{"compound": "Sb2 Te5", "space_group": "No. 43", "method": "PBEsol", "hole mass (harmonic mean over directions) [m_e]": 0.322}
{"compound": "Cu1 In1 Mg1 Sn1", "space_group": "No. 156", "method": "optB86b-vdW", "remark": "doubtful", "mean Fermi velocity [10⁵ m/s]": 9.169}
{"compound": "ordered Sc2Se1.75S1.25", "space_group": "No. 5", "method": "PBEsol", "density [g/cm³]": 4.042, "mean distance to the nearest neighbour [Å]": 2.586, "lattice constant a [Å]": 10.40, "lattice constant b [Å]": 7.555, "lattice constant c [Å]": 12.33, "β of the conventional cell [°]": 114.6}
{"compound": "SrPbCu2O2Se2", "space_group": "P3m1", "system": "on the lattice of SrPbCu2O2S2", "method": "rVV10", "remark": "without LO-TO splitting", "highest zone-center phonon [cm-1]": 504}
{"compound": "Cl6 Li1 Na2 Rh1", "space_group": "No. 146", "system": "-0.8% uniaxial deformation along [0001]", "method": "vdW-DF", "theoretical smallest direct gap [eV]": 1.750}
{"compound": "Hf3Al2B4", "space_group": "R32", "system": "-1.6% uniaxial strain along [1-100]", "method": "r2SCAN", "lattice constant a [Å]": 5.928, "lattice constant c [Å]": 10.81, "density [g/cm³]": 9.482, "mean distance to the nearest neighbour [Å]": 2.094, "shortest distance from B to its first shell of neighbours [Å]": 1.771, "longest distance from B to its first shell of neighbours [Å]": 1.781}
{"compound": "F3 I1", "space_group": "No. 36", "system": "under 4 GPa pressure", "method": "HSE06+D3(BJ)", "theoretical band gap [eV]": 2.8}
{"compound": "Co3 Fe2 Sn1", "space_group": "No. 164", "method": "SevenNet-l3i5 (machine-learned potential)", "volume [Å³/atom]": 13}
{"compound": "Cu1 Ir1 N2 Sr2", "space_group": "No. 47", "system": "with the lattice vectors of Ca2IrCuN2", "method": "MACE-MPA-0 (machine-learned potential)", "lowest optical phonon at the zone centre (negative if imaginary) [cm⁻¹]": 67.96}
{"compound": "CaCdGe", "space_group": "P4/nmm", "method": "HSE06", "volume [Å³/atom]": 24}
{"compound": "Cl6 Cs2 Pu1", "space_group": "No. 164", "system": "biaxial ε∥ = +0.8%, (11-20) plane", "method": "PET-OMat-S (machine-learned potential)", "volume [Å³/atom]": 36, "measured": "unstrained Cl6 Cs2 Pu1 (P-3m1): volume = 32.26 Å³/atom (diffraction)"}
{"compound": "Li2InO2F", "space_group": "P-3m1", "method": "PBEsol", "electron effective mass [m_e]": 0.47}